Crystal & Space group & Case & Functional & Remark & Result & experimental value \\
\hline
Rh4Fe & I4/m & - & PBEsol & not the ground state & net magnetic moment μ 0.6 μ_B/atom & - \\
monoclinic PbHfGe2O8 & P2/m, #10 & - & r²SCAN & - & lowest zone-centre optic mode frequency (negative when imaginary) 89.92 cm⁻¹; lattice thermal conductivity at 300 K, averaged over x, y and z 13.93 W/m·K; isotropic average of the lattice thermal conductivity tensor at 300 K in the absence of isotopic disorder 14.02 W/m·K & - \\
monoclinic scandium sulfide Sc2S3 & C2/m, #12 & - & HSE06 & - & lowest zone-centre optic mode frequency (negative when imaginary) 82.56 cm⁻¹ & - \\
tetragonal intermetallic FeNi5Ga2 & I4/mmm, #139 & - & PET-OMat-S (machine-learned potential) & - & mean atomic volume 12 Å³ per atom & - \\
rhombohedral scandium aluminum nitride Sc3Al2N5 & R-3m, #166 & +3% equibiaxial strain in (0001) & PBEsol & - & mean atomic volume 10 Å³ per atom & - \\
tetragonal intermetallic VPd7 & I4/mmm, #139 & +2% strain along [110], no Poisson relaxation & MEAM (force field) & without LO-TO splitting & maximum zone-center phonon frequency (no LO-TO splitting) 240 cm⁻¹ & - \\
monoclinic intermetallic W4Nb3Mo & Cm, #8 & +1.5% equibiaxial strain in (001) & N12 & - & near-Fermi-level density of states (DOS, window half-width ≈ 0.2 eV) 0.512 states/eV per atom; ΔE vs. the undeformed cell 7.102 meV per atom; mean in-plane stress (negative in compression) 5.108 GPa & - \\
tetragonal cesium rubidium rhenium oxide CsRb2ReO4 & I-4, #82 & +2.4% equibiaxial strain in (001) & PBEsol & - & lowest zone-centre optic mode frequency (negative when imaginary) 56.04 cm⁻¹; average high-frequency dielectric constant 3.301; orientationally averaged refractive index in the long-wavelength limit 1.817; linear birefringence (e-ray index minus o-ray index) -0.049 & - \\
orthorhombic intermetallic Ba2Sr3Pd & Immm, #71 & (001) biaxial strain, ε_∥ = -2.4%, ε_⊥ = 0 & r²SCAN & - & lowest zone-centre optic mode frequency (negative when imaginary) 29.60 cm⁻¹ & - \\
α-Ga2O3 & R-3c & -3.6% biaxial strain in the (10-10) plane, other dimensions held & r²SCAN & - & lowest zone-centre optic mode frequency (negative when imaginary) 179.2 cm⁻¹; average high-frequency dielectric constant 3.838; orientationally averaged refractive index in the long-wavelength limit 1.959 & Ga2O3 (R-3c): refractive index = 2.01 (film, 269 nm, at 633 nm, spectroscopic ellipsometry); unstrained Ga2O3 (α, corundum, R-3c): electronic permittivity = 3.69 \\
cubic cesium strontium osmium oxide Cs2SrOsO6 & Fm-3m, #225 & - & LDA & - & calculated E_g (direct) 1.093 eV & - \\
Rb2MgI4 & I4/mmm & - & HSE06 & - & calculated E_g (direct) 3.814 eV & - \\